Bi2O3 [Pa-3], no spin
functional: DFT (r2SCAN)
cell volume per atom: 18.2 Å³ per atom
measured: Bi2O3 (P-421c): volume 16.91 Å³/atom (diffraction)

NiTeO3 [Pnma]
functional: hybrid DFT (HSE06)
cell volume per atom: 11.7 Å³ per atom

Au1 In11 Se36 Si12 [P1]
functional: HSE06+D3
cell volume per atom: 23.6 Å³ per atom

CsAgGeF6 [F-43m]
functional: hybrid DFT (HSE06)
cell volume per atom: 18.5 Å³ per atom

YIrWO$_6$ (yttrium iridium tungsten oxide) [Pna2$_1$]
functional: DFT (r2SCAN)
cell volume per atom: 11.8 Å³ per atom

CuP15 [P21/c]
functional: DFT (r2SCAN)
cell volume per atom: 23.4 Å³ per atom

SrIrO4 [Pbcn]
functional: DFT (r2SCAN)
cell volume per atom: 15.1 Å³ per atom

F9 Na1 Sb2 [P3c1]
functional: r2SCAN+rVV10
cell volume per atom: 15.6 Å³ per atom

K2Cr3S6 [C2/m]
functional: DFT (r2SCAN)
cell volume per atom: 21.5 Å³ per atom

TaSb3O8 [Pc]
functional: DFT (r2SCAN)
cell volume per atom: 13.3 Å³ per atom

BaSr2In6O12 [P-6]
functional: DFT (r2SCAN)
cell volume per atom: 13.7 Å³ per atom

intermetallic LaPd$_3$Al$_2$ [P6/mmm]
functional: DFT (r2SCAN)
cell volume per atom: 18.3 Å³ per atom

IrWTe4 [Pmn21]
functional: r2SCAN+rVV10
cell volume per atom: 26.3 Å³ per atom

Ba3BiO5 [C2/m]
functional: DFT (r2SCAN)
cell volume per atom: 19.7 Å³ per atom

GaAlS$_3$ (gallium aluminum sulfide) [Cc]
functional: r2SCAN+rVV10
cell volume per atom: 21.4 Å³ per atom

C2 Gd2 O7 [P321]
functional: hybrid DFT (HSE06)
cell volume per atom: 12.2 Å³ per atom

Cu1 Ni16 P1 Se1 Sn4 Te1 [I4mm]
functional: DFT (r2SCAN)
cell volume per atom: 13.2 Å³ per atom

Hf$_{11}$Ti$_{35}$VSi (hafnium titanium vanadium silicide) [Pm]
functional: DFT-PBEsol
cell volume per atom: 17.7 Å³ per atom

HfTa$_2$AlB$_4$ (hafnium tantalum aluminum boride) [P6$_3$/mmc]
functional: DFT (r2SCAN)
cell volume per atom: 11.5 Å³ per atom

BaAl$_2$O$_4$ (barium aluminum oxide) [P$\bar{3}$1m]
functional: r2SCANh
cell volume per atom: 14.4 Å³ per atom
measured: BaAl2O4 (P6322): volume 14.88 Å³/atom (diffraction)

B2 Mo3 S9 [P$\bar{6}$2m]
functional: r2SCAN+rVV10
cell volume per atom: 18.1 Å³ per atom

ordered CaMg$_{1.5}$Cd$_{0.5}$P$_2$ [P$\bar{3}$m1]
functional: DFT (r2SCAN)
cell volume per atom: 21.7 Å³ per atom

Ge1 Mo1 O6 Zn1 [Pbcn]
functional: hybrid DFT (HSE06)
cell volume per atom: 10.3 Å³ per atom

Ga2 Ge2 O7 [P2/m]
functional: DFT (r2SCAN)
cell volume per atom: 10.1 Å³ per atom

Ga2 O9 Sb4 [P2$_1$]
functional: r2SCAN+rVV10
cell volume per atom: 13.6 Å³ per atom

As2 Rh3 Se4 [Pbca]
functional: DFT (r2SCAN)
cell volume per atom: 18.0 Å³ per atom

Ba2 C1 Sb3 Th3 [P6$_3$/mcm]
functional: DFT (r2SCAN)
cell volume per atom: 30.4 Å³ per atom

MgTe (magnesium telluride) [Pa$\bar{3}$]
functional: r2SCAN+rVV10
cell volume per atom: 30.7 Å³ per atom
measured: MgTe (P63mc): volume 33.00 Å³/atom (diffraction)

intermetallic YRh$_3$Sn$_2$ [P6/mmm]
functional: DFT (r2SCAN)
cell volume per atom: 19.3 Å³ per atom

Cs1 Pt4 Si1 Te2 [P4/mmm]
functional: DFT (r2SCAN)
cell volume per atom: 23.5 Å³ per atom

La$_3$CdAlS$_7$ (lanthanum cadmium aluminum sulfide) [P6$_3$]
functional: DFT (r2SCAN)
cell volume per atom: 23.6 Å³ per atom

Mn$_2$FeV$_3$O$_8$ (manganese iron vanadium oxide) [R3m]
functional: BEEF-vdW
cell volume per atom: 11.1 Å³ per atom